Simulation summary

Q: What does r2SCAN give for FeSnSe2 (Pmmn)?
A: The largest atomic moment is 3.16 μB, the magnetisation is 0.00 T and the lead of parallel spins over the best other order is -274 meV per magnetic atom.

Task: estimate the r2SCAN result for HfTi4Ru3 (Im-3m) (remark: the magnetic order is undecided).
Answer: largest atomic moment 0.23 μB, magnetisation 0.12 T, size of the spin polarisation at Fermi level 11 % and lead of parallel spins over the best other order 3.9 meV per magnetic atom

Q: What does r2SCAN give for cubic Pa$_{4}$Ge$_{3}$ (I$\bar{4}$3d)?
A: The largest atomic moment is 0.68 μB, the magnetisation is 0.27 T, the size of the spin polarisation at Fermi level is 45 % and the lead of parallel spins over the best other order is 12.9 meV per magnetic atom.

Task: estimate the r2SCAN result for CaMn2Sb2 (P-3m1).
Answer: largest atomic moment 4.24 μB, magnetisation 0.00 T and lead of parallel spins over the best other order -235 meV per magnetic atom
When CaMn2Sb2 (P-3m1) is measured, the ordered moment is 2.8 μB (trigonal CaAl2Si2-type, for Mn, neutron diffraction).